r²SCAN predicts that K2LiFeO4 (space group C2) has a theoretical density of 2.93 g/cc, an E_compound − E_competing phases of 42 meV atom⁻¹ and an E_coh per atom of 4.08 eV per atom. r2SCAN+rVV10 gives RbCu2F6 (space group I4_1/amd) a spin polarisation of the current along its most favourable direction of 98 %, a largest altermagnetic band splitting of 0.54 eV, an average altermagnetic spin splitting of 0.184 eV and a stabilization energy of the best altermagnetic state over the best non-altermagnetic state of 9.1 meV per magnetic atom. r2SCAN+rVV10 predicts that PbYCl5 (space group Pna21) has an average volume per atom of 26.6 Å³/atom. GGA-PBE gives elpasolite K2NaScF6 (space group Fm-3m) an E_f of -3.31 eV per atom. GGA-PBE gives ZrSiAs (space group P4/nmm) an E_f of -0.77 eV per atom. r²SCAN gives CdP4 (space group P2_1/c) a calculated band gap Eg of 0.62 eV. In experiments on CdP4 (P21/c), the band gap is 0.91 eV. r2SCAN+U predicts that Sr2FeTeO6 (space group P21/c) has an E_f of -2.29 eV per atom. r²SCAN predicts that Li14N5 (space group R-3m) (remark: the magnetic order is undecided) has a magnetization M of 0.04 μ_B/atom. r²SCAN predicts that W6CoP2 (space group P-4m2) has an E_f of -0.18 eV per atom. r2SCAN+U gives Li2NiTiO4 (space group Imma) an average volume per atom of 8.9 Å³/atom. r²SCAN predicts that Na5Y2Te4Cl3 (space group P3m1) has a magnetization M of 0.00 μ_B/atom. r²SCAN gives YPb3 (space group Pm-3m) a DOS(EF)/(mean DOS on the fuller side) of 1.09 and an average density of states on the fuller side of 0.60 per eV per atom. r2SCAN with spin-orbit coupling gives LaTeF (space group Pnma) a r2SCAN spin splitting at the valence band maximum of 0.000 meV, a valence-band-edge Rashba constant calculated with r²SCAN of 0.00 eV Å, a r2SCAN spin splitting at the conduction band minimum of 0.000 meV, a Rashba coupling strength αR at the bottom of the conduction band in r2SCAN of 0.00 eV Å and a valence-band-edge valley splitting calculated with r²SCAN of 0.000 meV. r2SCAN+rVV10 predicts that Re3SiAs6 (space group R-3m) has an E_f of -0.18 eV per atom. r²SCAN gives AlAsO4 (space group Pbcn) a calculated band gap Eg of 1.61 eV. GGA-PBE predicts that SiAs2O4F2 (space group P1) has an average volume per atom of 21.0 Å³/atom.